Relaxed structures from a DFT study of Pt on Sr's site in SrTiO3 (Pm-3m)

They can include metastable forms and reference structures, such as a clean host or a free molecule. Learned potentials proposed many of the starting structures, and made any amorphous part.

A periodic cell (O36PtSr11Ti12, charge +2, atomic moments summing to 1.8 μB), relaxed in r2SCAN with forces of up to 0.23 eV/Å left:
60
Lattice="3.9067 7.8133 3.9067 3.9067 3.9067 -7.8133 -3.9067 7.8133 -3.9067" pbc="T T T"
O -0.003 9.723 -9.713
Sr 0.016 11.749 -7.925
O 1.856 5.975 -7.783
Sr 3.849 7.812 -7.831
O 1.949 9.766 -7.798
O 1.955 13.669 -7.807
Sr 3.845 15.622 -7.818
Ti 2.028 5.822 -5.952
O 0.005 5.882 -5.863
Ti 5.755 9.644 -5.892
Ti 1.942 9.748 -5.922
O -0.001 9.752 -5.898
O 3.914 9.798 -5.891
Ti -1.842 9.886 -5.884
Ti 1.892 13.65 -5.938
Ti 5.731 13.792 -5.876
O 1.919 3.907 -5.801
O 3.93 5.922 -5.839
O 1.975 7.837 -5.798
O 1.951 11.722 -5.817
O 3.896 13.637 -5.849
O 1.973 15.609 -5.842
O -1.994 7.819 -5.624
O 5.934 11.72 -5.598
O -1.824 5.767 -3.87
O 1.921 5.844 -3.89
Sr 0.031 7.797 -3.913
Sr 3.878 7.781 -3.938
O 5.754 9.667 -3.892
O 1.931 9.801 -3.891
O -1.798 9.86 -3.885
Sr 0.031 11.744 -3.934
Sr 3.909 11.679 -3.91
Sr 3.869 15.648 -3.94
O 1.879 13.724 -3.823
Ti -1.961 9.706 -2.055
Ti 5.876 9.797 -2.06
O 3.895 5.84 -1.982
Ti -2.01 5.92 -2.041
Ti 1.894 5.874 -2.021
O 1.951 7.812 -1.987
Ti 1.928 9.742 -2.007
O 3.894 9.786 -1.951
O -1.907 11.729 -1.953
Ti 2.09 13.562 -1.96
O -1.934 3.9 -1.944
O 1.923 3.913 -1.922
O 0.019 5.854 -1.861
O -1.887 7.815 -1.922
O 0.027 9.772 -1.87
O 1.932 11.716 -1.918
O 0.005 1.906 -1.707
O 0.01 13.734 -1.697
Sr 3.915 7.822 -0.331
Sr -0.026 7.813 -0.05
Sr 3.926 11.69 -0.03
O 2.064 5.949 0.073
O 2.031 9.678 0.082
O 5.78 9.709 0.081
Pt 3.921 7.819 2.599

A periodic cell (O36PtSr11Ti12, charge +4), relaxed in r2SCAN with forces of up to 0.27 eV/Å left:
60
Lattice="3.9067 7.8133 3.9067 3.9067 3.9067 -7.8133 -3.9067 7.8133 -3.9067" pbc="T T T"
O 0.56 12.128 -10.571
Ti 1.962 9.597 -9.753
O 0.066 9.579 -9.609
O 2.092 15.634 -9.526
O 1.924 13.423 -7.887
O 2.065 10.007 -7.841
Sr -0.032 11.698 -7.792
Sr 3.935 15.75 -7.774
O 4.017 5.611 -6.052
O 1.894 15.617 -6.065
O 2.041 7.743 -6.038
Ti 1.962 9.802 -5.934
O 0.08 9.851 -5.935
O 0.025 13.57 -5.866
Ti 1.897 13.694 -5.92
Ti 1.885 5.811 -5.815
O -1.67 7.83 -5.761
Ti -1.896 9.687 -5.79
O 3.997 9.683 -5.777
O 3.954 13.793 -5.845
O 2.116 11.713 -5.741
O 1.966 3.888 -5.555
Pt 7.168 11.788 -4.462
Sr 0.127 11.732 -4.016
O 2.038 6.013 -3.909
Sr 0.067 7.804 -3.935
O 1.936 9.67 -3.897
O -1.713 10.013 -3.884
Sr 3.843 11.716 -3.873
O 5.954 13.31 -3.881
O 1.912 13.775 -3.863
Sr 3.848 15.611 -3.861
O 1.886 17.435 -3.861
O -1.84 5.78 -3.8
Sr 3.86 7.836 -3.842
O 6.046 10.156 -3.848
O 1.803 3.918 -2.059
Ti 1.919 5.833 -1.973
Ti 2.013 9.736 -2.002
O 3.924 9.845 -2.017
Ti -1.79 9.902 -1.982
O 1.769 11.763 -1.983
O 3.944 13.584 -1.958
O 0.021 6.089 -1.918
O -0.004 9.501 -1.887
Ti 5.917 9.828 -1.87
Ti 1.958 13.707 -1.924
O -1.731 3.873 -1.751
O 2.103 7.825 -1.813
O 0.042 1.658 -1.673
O 0.055 14.066 -1.691
Sr 0.075 3.822 -0.001
Sr 0.048 7.817 0.028
Sr 3.946 7.807 -0.032
Sr 3.919 11.706 -0.029
O 2.051 5.716 0.069
O 2.043 9.889 0.052
Ti 1.909 5.807 1.9
O 1.938 7.811 1.851
Ti 1.871 9.829 1.867

A periodic cell (O36PtSr11Ti12), relaxed in r2SCAN with forces of up to 0.32 eV/Å left:
60
Lattice="3.9067 7.8133 3.9067 3.9067 3.9067 -7.8133 -3.9067 7.8133 -3.9067" pbc="T T T"
Ti 1.885 9.813 -9.819
Ti 1.871 13.629 -9.791
O 0.058 9.661 -9.652
O 2.007 11.721 -9.686
O 2.187 5.948 -7.813
O 2.039 9.735 -7.797
O -1.932 9.752 -7.815
Sr 0.001 11.704 -7.805
Sr 3.878 11.717 -7.819
O 2.052 13.7 -7.792
O -1.864 7.809 -5.902
Ti 1.895 9.748 -5.916
O 0.023 9.761 -5.89
O 1.928 11.721 -5.885
Ti 1.91 13.675 -5.893
O 1.982 15.625 -5.85
O 2.169 3.909 -5.754
Ti 1.94 5.901 -5.826
O 1.97 7.816 -5.845
Ti -2.029 9.727 -5.818
O 3.956 9.825 -5.777
O 3.97 13.622 -5.777
O 3.95 5.965 -5.7
O -1.857 5.829 -3.91
O 1.901 5.886 -3.908
Sr -0.071 7.826 -3.905
Sr 3.876 7.837 -3.892
O 6.058 9.704 -3.892
O -1.912 9.821 -3.899
O 1.921 9.753 -3.906
Sr -0.052 11.707 -3.929
Sr 3.517 11.724 -3.91
Pt 6.278 11.729 -3.883
O 1.932 13.682 -3.918
Sr 3.88 15.597 -3.907
O 0.05 2.059 -2.07
O -1.917 3.898 -1.977
O 2.024 3.925 -1.958
Ti 1.906 5.844 -1.977
O 3.923 5.897 -1.997
O 0.013 9.767 -1.953
Ti 1.884 9.75 -1.978
O 3.969 9.811 -1.995
O 0.036 13.584 -2.032
O 3.98 13.61 -2.046
O 0.027 5.86 -1.934
O 1.993 7.822 -1.94
Ti 5.857 9.713 -1.879
O -1.932 11.733 -1.949
O 1.969 11.707 -1.922
Ti 1.859 13.713 -1.928
Sr 0.005 3.903 -0.04
O 1.953 5.867 0.008
Sr 3.9 7.794 0.013
O 1.948 9.745 -0.001
Sr -0.002 11.736 -0.035
Sr 3.882 11.731 -0.033
Ti 1.934 5.796 1.905
O 2.158 7.814 1.907
Ti 1.952 9.835 1.885

A periodic cell (O36PtSr11Ti12, charge +1, atomic moments summing to 0.9 μB), relaxed in r2SCAN with forces of up to 0.32 eV/Å left:
60
Lattice="3.9067 7.8133 3.9067 3.9067 3.9067 -7.8133 -3.9067 7.8133 -3.9067" pbc="T T T"
Ti 1.874 9.828 -9.826
Ti 1.859 13.614 -9.788
O 1.995 11.722 -9.68
O 0.047 9.672 -9.645
O 2.217 5.923 -7.808
O 2.035 9.733 -7.794
Sr -0.018 11.706 -7.799
Sr 3.869 11.717 -7.833
O 2.051 13.705 -7.787
O 2.159 3.91 -5.888
O -1.878 7.815 -5.919
O 0.02 9.76 -5.883
Ti 1.892 9.777 -5.919
O 1.929 11.721 -5.879
Ti 1.904 13.653 -5.893
Ti 1.934 5.97 -5.802
O 1.979 7.826 -5.84
Ti -2.04 9.729 -5.812
O 3.964 9.842 -5.771
O 3.978 13.607 -5.775
O 1.981 15.617 -5.834
O 3.939 5.95 -5.686
O 1.977 1.991 -3.913
O -1.877 5.841 -3.911
O 1.907 5.836 -3.914
Sr -0.087 7.839 -3.9
Sr 3.879 7.838 -3.878
O 6.091 9.713 -3.892
O -1.933 9.808 -3.893
O 1.932 9.77 -3.909
Sr -0.045 11.695 -3.932
Sr 3.568 11.727 -3.897
Pt 6.431 11.721 -3.891
O 1.945 13.666 -3.917
Sr 3.878 15.599 -3.897
O 0.039 2.054 -2.08
Ti 1.897 5.844 -1.972
O 3.922 5.892 -1.99
O 1.996 7.817 -1.97
Ti 1.88 9.747 -1.992
O 0.008 9.765 -1.958
O 3.975 9.813 -1.994
O -1.951 11.721 -1.954
O 0.024 13.584 -2.048
O 3.984 13.62 -2.039
O 2.014 3.929 -1.923
O 0.019 5.865 -1.942
Ti 5.851 9.661 -1.862
O 1.975 11.705 -1.915
Ti 1.851 13.71 -1.938
Sr -0.002 3.907 -0.058
Sr -0.002 11.729 -0.053
O 1.943 5.906 0.016
Sr 3.894 7.779 0.01
O 1.946 9.707 0.003
Sr 3.879 11.74 -0.039
Ti 1.925 5.742 1.893
Ti 1.942 9.883 1.868
O 1.973 11.721 1.928
O 2.166 7.814 2.024

A periodic cell (O36PtSr11Ti12, charge +3, atomic moments summing to 0.9 μB), relaxed in r2SCAN with forces of up to 0.29 eV/Å left:
60
Lattice="3.9067 7.8133 3.9067 3.9067 3.9067 -7.8133 -3.9067 7.8133 -3.9067" pbc="T T T"
O 0.578 12.231 -10.418
Ti 1.947 9.599 -9.756
O 0.073 9.623 -9.531
O 1.963 15.604 -9.513
O 1.883 13.37 -7.89
O 2.125 9.958 -7.829
Sr -0.054 11.693 -7.787
O 1.962 15.602 -6.072
O 3.97 5.742 -6.025
O 2.065 7.776 -5.97
O 0.059 9.784 -5.97
O 3.979 13.708 -5.991
Ti 1.987 9.787 -5.91
Ti 1.921 13.675 -5.901
O 0.012 5.848 -5.765
Ti 1.846 5.824 -5.839
O -1.838 7.801 -5.808
Ti -1.909 9.757 -5.806
O 0.021 13.599 -5.808
O 4.002 9.774 -5.679
O 2.057 11.695 -5.742
O 1.928 3.907 -5.601
Pt 7.274 11.863 -4.336
Sr 0.038 7.83 -3.968
Sr 0.125 11.765 -3.962
O 2.046 5.992 -3.89
Sr 3.857 7.817 -3.86
O 1.88 9.659 -3.885
O -1.648 9.961 -3.865
Sr 3.863 11.72 -3.877
O 5.746 13.499 -3.884
O 2.055 13.746 -3.93
Sr 3.856 15.591 -3.864
O 6.221 10.12 -3.843
O 3.976 9.759 -2.103
O 0.037 13.589 -2.075
O 1.818 3.907 -2.039
Ti 1.913 5.89 -1.983
O -0.028 6.107 -2.014
Ti 2.028 9.765 -2.001
Ti -1.809 9.883 -1.968
O 1.965 11.684 -1.973
Ti 5.915 9.816 -1.903
Ti 1.898 13.722 -1.92
O -1.76 3.885 -1.82
O 2.076 7.805 -1.804
O 0.022 9.599 -1.804
O 0.059 1.781 -1.546
Sr 0.045 3.862 0.016
Sr 0.072 7.809 0.037
Sr 3.966 7.794 -0.037
O 5.745 9.652 0.043
Sr 3.916 11.739 -0.04
Sr 0.022 11.805 0.002
O 1.875 5.733 0.052
O 2.182 9.834 0.058
O 1.916 13.618 0.069
Ti 1.96 5.812 1.905
O 2.107 7.796 1.886
Ti 1.908 9.797 1.882

A periodic cell (O36PtSr11Ti12, charge +3, atomic moments summing to 2.7 μB), relaxed in r2SCAN with forces of up to 0.24 eV/Å left:
60
Lattice="3.9067 7.8133 3.9067 3.9067 3.9067 -7.8133 -3.9067 7.8133 -3.9067" pbc="T T T"
Sr 0.014 11.745 -7.918
O 1.881 5.992 -7.775
Sr 3.869 7.807 -7.827
O 1.947 9.755 -7.79
O 1.956 13.655 -7.8
Sr 3.852 15.626 -7.819
Ti 2.038 5.815 -5.933
O 0.006 5.887 -5.873
Ti 5.754 9.645 -5.9
O -0.004 9.74 -5.895
Ti 1.942 9.759 -5.913
O 3.914 9.798 -5.884
Ti -1.843 9.888 -5.886
Ti 1.885 13.657 -5.928
Ti 5.728 13.787 -5.879
O 1.966 15.608 -5.858
O 1.925 3.912 -5.803
O 3.932 5.925 -5.826
O 1.966 7.831 -5.808
O 1.95 11.712 -5.821
O 3.896 13.636 -5.845
O 3.904 17.526 -5.805
O -2.007 7.817 -5.629
O 5.92 11.726 -5.612
O -1.822 5.761 -3.867
O 1.921 5.86 -3.901
Sr 0.015 7.798 -3.903
Sr 3.889 7.78 -3.923
O 5.771 9.691 -3.888
O 1.936 9.781 -3.906
O -1.81 9.87 -3.879
Sr 0.019 11.743 -3.93
Sr 3.917 11.682 -3.907
Sr 3.866 15.643 -3.943
O 1.881 13.724 -3.84
Ti 5.876 9.791 -2.052
O 3.892 5.829 -1.985
Ti -2.01 5.914 -2.039
Ti 1.894 5.884 -2.017
O 1.953 7.816 -1.992
Ti -1.956 9.707 -2.047
Ti 1.931 9.74 -1.997
O 3.895 9.796 -1.954
Ti 2.092 13.561 -1.969
O -1.912 3.9 -1.938
O 1.91 3.916 -1.943
O 0.022 5.866 -1.858
O -1.895 7.809 -1.911
O 0.028 9.765 -1.878
O -1.903 11.728 -1.929
O 1.921 11.716 -1.942
O 0.004 1.899 -1.716
O 0.009 13.734 -1.708
Sr 3.912 7.825 -0.33
Sr -0.024 7.814 -0.048
Sr 3.926 11.698 -0.03
O 2.061 5.94 0.064
O 2.022 9.692 0.071
O 5.783 9.704 0.071
Pt 3.914 7.82 2.615

A periodic cell (O36PtSr11Ti12, charge +6), relaxed in r2SCAN with forces of up to 0.58 eV/Å left:
60
Lattice="3.9067 7.8133 3.9067 3.9067 3.9067 -7.8133 -3.9067 7.8133 -3.9067" pbc="T T T"
O 0.578 11.978 -10.843
O 2.109 7.8 -9.577
O 0.063 9.728 -9.641
O 2.084 15.648 -9.537
O 1.877 13.47 -7.88
O 2.054 9.981 -7.834
Sr 3.943 11.73 -7.771
Sr 3.948 15.78 -7.765
Sr -0.046 11.678 -7.712
O 4.13 5.24 -6.071
O 2.113 7.727 -6.019
Ti 5.759 13.755 -5.959
O 1.947 15.653 -6.031
O 0.052 5.822 -5.863
O 0.074 9.794 -5.897
Ti 1.976 9.801 -5.916
Ti 1.905 13.701 -5.871
O 3.944 13.768 -5.851
Ti 1.873 5.813 -5.815
O -1.713 7.82 -5.786
Ti -1.88 9.712 -5.766
O 3.987 9.716 -5.763
O 2.071 11.718 -5.765
O 0.028 13.609 -5.825
O 1.93 3.9 -5.588
Pt 7.14 11.778 -4.495
Sr 0.102 11.733 -3.991
Sr 0.024 3.915 -3.912
O 2.09 5.967 -3.908
Sr 0.076 7.818 -3.937
O 1.932 9.686 -3.89
O 6.07 10.187 -3.873
Sr 3.822 11.735 -3.875
O 5.982 13.323 -3.88
O 1.931 13.757 -3.871
Sr 3.857 15.631 -3.869
O 1.904 17.477 -3.858
O -1.843 5.782 -3.826
Sr 3.868 7.867 -3.815
O -1.771 9.91 -3.845
O 1.828 3.876 -2.004
Ti 1.941 5.899 -1.968
Ti 2.016 9.783 -2.005
O 3.929 9.824 -2.014
O 1.798 11.753 -1.981
Ti -1.921 5.715 -1.942
O 0.014 6.056 -1.931
O 0.006 9.528 -1.863
Ti -1.751 9.927 -1.898
Ti 1.958 13.738 -1.902
O 2.075 7.812 -1.825
Ti 5.887 9.841 -1.836
O 0.028 14.066 -1.721
Sr 0.053 3.859 -0.024
Sr 3.951 7.824 -0.031
O 2.06 9.888 0.047
O 2.018 5.726 0.055
O 1.922 7.819 1.84
Ti 1.893 5.807 1.87
O 3.924 9.435 2.216

A periodic cell (O36PtSr11Ti12, charge +5, atomic moments summing to 0.9 μB), relaxed in r2SCAN with forces of up to 0.69 eV/Å left:
60
Lattice="3.9067 7.8133 3.9067 3.9067 3.9067 -7.8133 -3.9067 7.8133 -3.9067" pbc="T T T"
O 0.57 11.98 -10.838
O 2.143 7.793 -9.562
O 0.068 9.669 -9.628
O 2.083 15.649 -9.519
O 1.887 13.456 -7.881
Sr -0.052 7.825 -7.762
O 2.058 9.995 -7.84
Sr 3.941 11.73 -7.777
Sr 3.938 15.786 -7.761
Sr -0.044 11.689 -7.708
O 4.143 5.275 -6.085
O 2.097 7.716 -6.036
O 1.918 15.636 -6.049
O 0.074 9.809 -5.905
Ti 1.972 9.807 -5.919
Ti 1.903 13.716 -5.87
Ti 1.868 5.806 -5.816
O -1.696 7.82 -5.758
Ti -1.893 9.73 -5.764
O 3.981 9.698 -5.778
O 2.087 11.71 -5.754
O 0.026 13.589 -5.83
O 3.949 13.789 -5.848
O 1.957 3.888 -5.564
Pt 7.124 11.769 -4.502
Sr 0.114 11.741 -3.999
Sr 0.026 3.911 -3.92
O 2.093 5.985 -3.914
Sr 0.085 7.825 -3.935
O 1.936 9.675 -3.894
O 6.036 10.175 -3.873
Sr 3.824 11.738 -3.872
O 5.977 13.314 -3.879
O 1.93 13.776 -3.87
O 1.898 17.44 -3.856
O -1.85 5.77 -3.822
Sr 3.865 7.873 -3.813
O -1.752 9.951 -3.842
O 1.816 3.882 -2.031
Ti 1.94 5.899 -1.969
Ti 2.024 9.798 -1.999
O 3.923 9.839 -2.011
O 1.784 11.751 -1.994
Ti -1.929 5.704 -1.937
O 0.014 6.07 -1.94
O 0.009 9.513 -1.864
Ti -1.743 9.934 -1.906
O 3.956 13.607 -1.949
Ti 1.955 13.757 -1.897
O 2.084 7.812 -1.815
Ti 5.908 9.841 -1.836
O 0.025 14.063 -1.722
Sr 0.065 3.85 -0.023
Sr 3.947 7.83 -0.037
O 2.048 9.904 0.05
O 2.017 5.708 0.057
O 1.914 7.818 1.827
Ti 1.886 5.81 1.877
Ti 1.859 9.847 1.855
O 3.929 9.437 2.211

A periodic cell (O36PtSr11Ti12, charge +6), relaxed in r2SCAN with forces of up to 0.46 eV/Å left:
60
Lattice="3.9067 7.8133 3.9067 3.9067 3.9067 -7.8133 -3.9067 7.8133 -3.9067" pbc="T T T"
Ti 1.938 9.647 -9.653
O 2.078 15.697 -9.606
O 2.07 7.754 -9.511
O 0.005 9.633 -9.451
Sr 0.042 11.725 -7.851
O 2.091 10 -7.815
O 1.948 13.499 -7.845
Sr 3.852 15.571 -7.837
O 1.923 7.809 -6.125
O -0.001 9.801 -5.961
O 5.677 11.765 -5.991
Ti 1.915 13.645 -5.957
O 1.894 15.669 -6.042
O 3.907 6.026 -5.865
Ti 2.002 9.74 -5.878
O -0.025 13.608 -5.865
Ti -1.827 9.861 -5.827
O 3.935 13.782 -5.788
O 1.971 3.971 -5.723
Ti 2.043 5.863 -5.679
O 3.971 9.706 -5.681
O 2.032 11.731 -5.735
O -1.932 7.815 -5.402
O 7.264 12.713 -4.394
Sr 0.036 3.95 -3.957
Sr 0.07 11.748 -3.967
O 1.952 6.02 -3.898
Sr 0.037 7.84 -3.856
Sr 3.929 7.795 -3.879
O 1.888 9.637 -3.94
O -1.824 10.07 -3.904
O 6.428 10.103 -3.852
Sr 3.953 11.675 -3.941
O 1.92 13.849 -3.917
Sr 3.857 15.632 -3.892
O -2.409 7.784 -2.506
O 1.801 3.921 -2.062
Ti 1.996 9.733 -2.065
O 3.928 9.84 -2.119
Ti -1.919 9.856 -2.051
O 1.873 11.731 -2.11
Ti 2.096 13.575 -2.129
O 3.957 13.649 -2.087
O -0.052 5.997 -2.018
Ti 1.944 5.889 -1.908
O -0.027 9.624 -1.913
Ti 5.932 9.794 -1.884
O 0.057 14.023 -1.947
O 2.028 7.822 -1.84
O -0.067 1.786 -1.588
Pt 0.493 15.005 -0.265
Sr 3.918 7.814 -0.094
O 1.971 5.789 0.043
Sr 0.012 7.83 -0.044
O 2.066 9.93 -0.008
O 1.735 13.463 -0.011
Sr 0.077 3.951 0.06
O 5.668 9.654 0.079
Ti 1.84 9.762 1.744
Ti 1.943 5.902 1.938

A periodic cell (O36PtSr11Ti12, charge +6), relaxed in r2SCAN with forces of up to 0.49 eV/Å left:
60
Lattice="3.9067 7.8133 3.9067 3.9067 3.9067 -7.8133 -3.9067 7.8133 -3.9067" pbc="T T T"
Ti 1.991 13.709 -9.581
Sr 3.834 7.965 -7.865
O -1.754 9.937 -7.896
O 2.304 5.891 -7.846
Sr 0.011 7.872 -7.778
O 1.729 9.822 -7.847
Sr 3.893 11.747 -7.786
Sr 0.049 11.821 -7.777
O 1.944 13.825 -7.804
Sr 3.908 15.647 -7.784
Pt 3.323 4.215 -7.454
O 3.852 18.185 -6.445
Ti -1.963 9.973 -6.087
O 3.949 5.467 -5.974
O 3.867 9.941 -5.96
O -0.009 6.056 -5.93
O 2.072 7.841 -5.878
Ti 1.96 9.85 -5.886
O 1.807 11.784 -5.857
Ti 1.83 6.011 -5.766
Ti 5.878 9.662 -5.84
O 3.926 13.514 -5.759
O 2.228 15.7 -5.764
O 5.624 15.672 -5.837
O -0.136 9.661 -5.677
Ti 1.973 13.725 -5.728
O 6.268 11.621 -5.308
O -2.773 8.56 -4.469
O 5.666 9.436 -3.958
Sr 3.829 11.69 -3.974
O -1.827 5.819 -3.925
O 1.953 5.795 -3.939
Sr -0.02 7.843 -3.891
Sr 3.8 7.822 -3.897
O 1.995 9.81 -3.912
Sr 0.035 11.751 -3.932
O 1.894 13.809 -3.844
O 5.695 11.786 -2.302
Ti 5.758 9.694 -2.086
O -0.052 9.917 -2.095
Ti -1.881 6.019 -2.007
O 1.828 7.84 -2.045
Ti 1.91 9.755 -2.007
O -0.022 5.795 -1.918
Ti 1.988 5.947 -1.865
O 3.901 6.044 -1.949
O -1.724 7.879 -1.895
O 3.917 9.674 -1.874
O 2.087 11.711 -1.938
O -0.022 13.376 -1.939
Ti 1.856 13.545 -1.886
O 2.04 3.951 -1.766
O 1.579 15.714 -1.766
Sr 3.895 11.802 -0.079
O 1.971 6.096 0.045
O 1.838 9.661 0.014
Sr 3.844 7.856 0.052
O 1.737 3.817 1.672
O 3.886 10.036 1.689
Ti 1.941 9.923 1.88

A periodic cell (O36PtSr11Ti12, charge +6, atomic moments summing to 1.8 μB), relaxed in r2SCAN with forces of up to 0.60 eV/Å left:
60
Lattice="3.9067 7.8133 3.9067 3.9067 3.9067 -7.8133 -3.9067 7.8133 -3.9067" pbc="T T T"
Ti 1.953 9.605 -9.649
O 2.092 15.698 -9.602
O 2.077 7.744 -9.496
O 0.02 9.653 -9.457
O 3.383 4.957 -8.316
O 2.087 9.998 -7.814
Sr 0.037 11.73 -7.83
O 1.962 13.492 -7.839
Sr 3.847 15.565 -7.831
O 1.921 7.809 -6.134
O 0 9.788 -5.952
O 5.673 11.764 -6.011
O 1.908 15.673 -6.035
Ti 2.009 9.736 -5.879
O -0.026 13.609 -5.867
Ti 1.911 13.639 -5.945
O 3.915 6.044 -5.822
Ti -1.826 9.872 -5.832
O 3.935 13.779 -5.777
O 1.98 3.974 -5.726
Ti 2.052 5.867 -5.669
O 3.978 9.697 -5.676
O 2.027 11.727 -5.729
O -1.954 7.807 -5.398
Sr 0.051 3.94 -3.971
Sr 0.062 11.742 -3.966
O 1.939 6.025 -3.89
Sr 0.042 7.84 -3.872
Sr 3.931 7.801 -3.865
O 1.889 9.623 -3.939
O -1.842 10.041 -3.895
O 6.442 10.11 -3.857
Sr 3.947 11.67 -3.94
O 1.919 13.852 -3.916
Sr 3.858 15.627 -3.893
O -2.474 7.788 -2.548
O 1.811 3.916 -2.054
Ti 1.994 9.73 -2.065
O 3.929 9.84 -2.115
O 1.865 11.727 -2.116
Ti 2.091 13.559 -2.127
O 3.948 13.646 -2.08
O -0.057 5.996 -2.022
Ti -1.931 9.911 -2.022
O 0.05 14.027 -1.958
Ti 1.944 5.9 -1.903
O -0.026 9.615 -1.918
Ti 5.937 9.792 -1.89
O 2.026 7.819 -1.831
O -0.056 1.778 -1.657
Pt 0.494 15.012 -0.272
Sr 3.93 7.814 -0.101
O 1.972 5.779 0.039
Sr -0.002 7.825 -0.049
O 2.053 9.938 -0.007
O 1.729 13.461 -0.006
Sr 0.081 3.957 0.065
O 5.683 9.653 0.081
Ti 1.835 9.749 1.743
Ti 1.948 5.927 1.931

A periodic cell (O36PtSr11Ti12, charge +5, atomic moments summing to 0.9 μB), relaxed in r2SCAN with forces of up to 0.35 eV/Å left:
60
Lattice="3.9067 7.8133 3.9067 3.9067 3.9067 -7.8133 -3.9067 7.8133 -3.9067" pbc="T T T"
O 2.071 11.763 -9.642
Ti 1.931 13.648 -9.642
Sr 3.852 7.865 -7.862
Sr 0.053 11.779 -7.92
O 2.055 6.118 -7.846
O 1.774 9.732 -7.825
O -1.746 9.861 -7.839
Sr 3.878 11.741 -7.817
O 2.077 13.786 -7.807
O 3.95 17.774 -6.285
Ti 2.046 5.92 -5.988
O 3.93 9.843 -6.011
Ti -1.963 9.996 -5.968
Ti 1.885 9.751 -5.9
O 1.866 11.751 -5.874
O 2.026 7.851 -5.772
O 3.921 13.601 -5.762
Ti 1.95 13.661 -5.818
O 2.055 15.687 -5.831
O 3.953 5.964 -5.714
O -0.106 9.583 -5.703
O 6.087 11.748 -5.551
O -2.868 8.247 -4.47
O -2.308 9.432 -3.974
Pt 7.209 11.065 -3.98
Sr 3.917 11.708 -3.971
Sr 3.98 15.6 -3.974
O 1.88 5.685 -3.932
O -1.659 5.937 -3.939
Sr 0.079 7.791 -3.905
Sr 3.895 7.841 -3.933
O 5.784 9.72 -3.948
O 2.067 9.861 -3.921
Sr 0.079 11.748 -3.938
O 1.813 13.824 -3.824
O 6.06 11.748 -2.35
O -0.001 9.815 -2.151
O -1.891 11.736 -2.177
Ti 1.992 5.927 -2.062
O 3.933 5.939 -2.065
O 1.967 7.824 -2.1
O 3.924 13.771 -2.093
Ti -1.872 5.935 -2.031
Ti 1.879 9.723 -2.009
Ti 5.787 9.702 -1.904
O 3.956 9.826 -1.858
O 1.961 11.745 -1.92
Ti 2.049 13.53 -1.922
O 2.053 3.92 -1.753
O 0.044 5.84 -1.835
O 0.083 13.885 -1.658
O 2.107 6.045 -0.01
Sr 3.834 7.853 -0.014
O 1.836 9.653 -0.02
Sr 0.018 11.678 0.008
Sr 3.872 11.762 -0.03
O 3.959 9.898 1.697
Ti 1.873 5.784 1.77
O 1.886 11.768 1.842
Ti 1.971 9.841 1.936

A periodic cell (O36PtSr11Ti12, charge +4), relaxed in r2SCAN with forces of up to 0.36 eV/Å left:
60
Lattice="3.9067 7.8133 3.9067 3.9067 3.9067 -7.8133 -3.9067 7.8133 -3.9067" pbc="T T T"
Ti 1.981 9.786 -9.696
O 0 9.637 -9.638
O 2.076 11.754 -9.454
Sr 0.079 11.692 -7.853
O 1.987 9.634 -7.77
O 1.761 13.843 -7.839
O 3.473 4.513 -6.561
O 3.851 13.821 -5.959
Ti 1.825 5.921 -5.887
O -1.896 7.841 -5.909
Ti -1.866 9.895 -5.945
O 2.044 11.724 -5.948
Ti 1.942 13.665 -5.909
O 3.938 9.716 -5.84
Ti 5.844 9.735 -5.827
O 0.006 9.784 -5.8
Ti 2.017 9.798 -5.823
O 5.643 11.751 -5.8
O 0.017 13.565 -5.802
Ti 5.809 13.606 -5.795
O -0.008 5.773 -5.696
O 2.086 7.749 -5.75
O 1.822 15.637 -5.693
Pt -3.233 7.912 -4.438
O 2.152 5.697 -3.993
O 1.909 2.119 -3.862
Sr 3.888 7.856 -3.862
O 5.838 9.532 -3.893
O 1.981 9.887 -3.89
Sr 0.05 11.715 -3.942
Sr 3.936 11.706 -3.947
O 5.633 13.886 -3.917
Sr 3.891 15.657 -3.94
Sr 0.023 3.914 -3.834
O -2.111 6.281 -3.832
Sr 0.085 7.83 -3.844
O -2.137 9.484 -3.782
O 1.946 13.581 -3.835
O 6.072 11.74 -2.266
O -1.802 3.965 -2.106
O -1.899 11.689 -2.125
O 0.075 5.921 -2.033
O 2.094 7.844 -2.033
Ti 5.935 9.664 -2.022
O 3.967 10.031 -1.965
Ti 1.966 13.6 -1.992
Ti 2.011 5.89 -1.925
Ti -1.708 9.715 -1.866
O 0.071 9.749 -1.911
Ti 2.098 9.776 -1.885
O 1.882 3.887 -1.774
O 1.812 11.794 -1.774
O 0.001 14.084 -1.722
Sr -0.007 3.916 -0.034
O 2.029 5.958 0.022
Sr 0.097 7.76 0.031
Sr 3.898 7.813 0.034
O 2.078 9.7 0.009
Sr 0.069 11.774 0.064
O 3.907 9.5 2.21
